DFT-HSE06 predicts that ZnO (space group R3m, No. 160) has a calculated largest E_g near the Fermi energy of 2.473 eV and a calculated highest occupied to lowest unoccupied eigenvalue gap of 2.473 eV. Measurements on ZnO (phase not stated) find a band gap of 3.2 eV (probably optical gap).
DFT-r2SCAN gives Bi2NiRbCs (space group Cmcm, No. 63) an average volume per atom of 37.7 Å^3/atom.
DFT-HSE06 gives a Bi substitutional on S (next to 1 Co and 3 Ni) in Ni4CoFeS8 (space group I-4m2, No. 119) (site fraction 1/16) a substitution energy E_sub of 0.97 eV.
DFT-PBEsol gives a Sn substitutional on As (next to 3 As, 2 Mo and 1 V) in MoVAs4 (space group Cm, No. 8) (site fraction 1/24) a substitution energy E_sub of 0.77 eV.
DFT-PBEsol predicts that a (110) slab of CoFeSb4 (space group P2/m, No. 10) (film thickness 5.6 Å) has an electronic DOS in a window of about ±0.2 eV centered on the Fermi energy of 0.582 states/eV per atom and a highest spin moment of any atom of 0.000 μB.
PET-OMat-S (machine-learned potential) gives Ca3FeO (space group Pm-3m) a bulk modulus B of 40 GPa.
HSE12+SOC gives a (001) slab of AlY (space group Cmcm, No. 63) (film thickness 11.0 Å) (remark: doubtful: it includes the strain energy of another functional's geometry) a surface energy γ of 1.18 J/m².
GW (G₀W₀@HSE06) gives delafossite AlAgO2 (space group R-3m, No. 166) a calculated largest E_g near the Fermi energy of 3.284 eV and a calculated highest occupied to lowest unoccupied eigenvalue gap of 3.284 eV. In the lab, it shows an optical gap of 3.6 eV (powder, diffuse reflectance).